First-principles data

1. Ti2Ni3Al [P-3m1]: PBE incompressibility 160 GPa
2. RbScO2 [R-3m]: r²SCAN+rVV10 incompressibility 110 GPa
3. α-V3S: PBE incompressibility 199 GPa
4. Zr2ZnB2 [P63/mmc]: r²SCAN incompressibility 140 GPa
5. NaI (sodium iodide) [P6_3/mmc]: PBE incompressibility 12 GPa [observed: NaI (Fm-3m): bulk modulus 16.1 GPa (295 K, average of room-temperature measurements in Landolt-Börnstein)]
6. TiNb2Ga [P4_2/mmc]: PBE incompressibility 149 GPa
7. BaSn2P2 [P6_3/mmc], NSP calculation: r²SCAN incompressibility 45 GPa
8. Li2TiTeO6 [Pnn2]: r²SCAN incompressibility 112 GPa
9. VCoOsZn [P4/nmm]: r²SCAN incompressibility 219 GPa
10. Nb4O3 [Pm-3m]: PBE incompressibility 241 GPa
11. Sb2O3 (diantimony trioxide) [C2/m]: r²SCAN+rVV10 incompressibility 29 GPa [observed: Sb2O3 (orthorhombic beta (valentinite), Pccn): bulk modulus 40 GPa (powder, 300 K, synchrotron XRD in diamond anvil cell)]
12. Sn2(PO4)I [Ama2]: r²SCAN+rVV10 incompressibility 30 GPa